compound & symmetry & system & method & result & experiment \\
\hline
CaAl2Si2-type BaCd2As2 & P-3m1 & - & DFT (PBEsol) & a-axis lattice constant 4.512 Å; c lattice constant 7.640 Å; theoretical density 6.313 g/cm³; average distance from each atom to its closest neighbor 2.843 Å & a = 4.492, c = 7.689 Å (powder X-ray diffraction) \\
ordered Mo$_{0.5}$W$_{0.5}$O$_3$ & P4mm & +2.4% equibiaxial strain in (110) & DFT (PBEsol) & a-axis lattice constant 5.358 Å; c lattice constant 4.059 Å; theoretical density 5.356 g/cm³; minimum distance from Mo to its nearest neighbors 1.712 Å; strain perpendicular to the (110) plane -0.350 % & - \\
ordered Hf$_{0.5}$Zr$_{0.5}$GeO$_4$ & P422 & +2.4% equibiaxial strain in (001) & DFT (PBEsol) & a-axis lattice constant 5.220 Å; c lattice constant 4.624 Å; theoretical density 7.155 g/cm³; average distance from each atom to its closest neighbor 1.868 Å; minimum distance from Ge to its nearest neighbors 1.798 Å; maximum distance from Ge to its first-shell neighbors 1.798 Å & - \\
Co$_3$NiSi$_8$ & Cmmm & P = 4 GPa & DFT (PBE) & a-axis lattice constant 7.550 Å; b-axis length 10.66 Å; c lattice constant 3.762 Å; theoretical density 5.048 g/cm³; average distance from each atom to its closest neighbor 2.297 Å & - \\
VMoN$_2$ & P6$_3$/mmc & -1.6% equibiaxial strain in (0001) & DFT (PBE) & a-axis lattice constant 2.750 Å; c lattice constant 11.12 Å; theoretical density 7.974 g/cm³; average distance from each atom to its closest neighbor 2.081 Å; minimum distance from V to its nearest neighbors 2.049 Å; maximum distance from V to its first-shell neighbors 2.049 Å & - \\
Zn2SSe & P3m1 & +1% uniaxial strain along [11-20] & DFT (PBE) & a-axis lattice constant 3.947 Å; c lattice constant 6.473 Å; theoretical density 4.567 g/cm³; average distance from each atom to its closest neighbor 2.392 Å; minimum distance from Zn to its nearest neighbors 2.361 Å; maximum distance from Zn to its first-shell neighbors 2.489 Å & - \\
InGaAl2O6 & R3 & - & DFT (PBE) & a-axis lattice constant 5.069 Å; c lattice constant 13.49 Å; theoretical density 5.549 g/cm³; average distance from each atom to its closest neighbor 1.926 Å; minimum distance from Al to its nearest neighbors 1.888 Å; maximum distance from Al to its first-shell neighbors 2.011 Å & - \\
ordered Ge$_{0.6}$Si$_{0.4}$ & R3m & -1.6% equibiaxial strain in (0001) & DFT (PBE) & a-axis lattice constant 3.918 Å; c lattice constant 49.03 Å; theoretical density 4.189 g/cm³; average distance from each atom to its closest neighbor 2.404 Å; minimum distance from Ge to its nearest neighbors 2.405 Å; maximum distance from Ge to its first-shell neighbors 2.485 Å & - \\
YSc2InN4 & Pmm2 & -2% biaxial strain in the (001) plane & DFT (PBEsol) & a-axis lattice constant 3.204 Å; b-axis length 4.535 Å; c lattice constant 6.605 Å; theoretical density 6.049 g/cm³; average distance from each atom to its closest neighbor 2.238 Å; minimum distance from Y to its nearest neighbors 2.272 Å & - \\
KBaNiO3 & Cmce & - & PBE+U & a-axis lattice constant 5.783 Å; b-axis length 11.55 Å; c lattice constant 12.76 Å & - \\
BiSbS$_3$ & C2 & +3% equibiaxial strain in (001) & DFT (PBEsol) & a-axis lattice constant 10.20 Å; b-axis length 7.668 Å; c lattice constant 6.853 Å; theoretical density 5.524 g/cm³; average distance from each atom to its closest neighbor 2.554 Å; minimum distance from Bi to its nearest neighbors 2.625 Å & - \\
ordered Hf$_{0.5}$Zr$_{0.5}$O$_2$ & P2$_1$/m & -1% axial strain in the [100] direction & DFT (PBEsol) & a-axis lattice constant 5.102 Å; b-axis length 3.574 Å; c lattice constant 7.146 Å; theoretical density 8.505 g/cm³; average distance from each atom to its closest neighbor 2.068 Å; minimum distance from Hf to its nearest neighbors 2.061 Å & - \\